{"compound": "C8H16N2O8S2", "space_group": "P-1, triclinic", "system": "at 2 GPa", "method": "r2SCAN+D3(BJ)", "volume per atom [A^3/atom]": 8.3, "expt.": "C8H16N2O8S2 (P-1) at ambient pressure: volume = 9.32 Å³/atom (295 K, diffraction)"}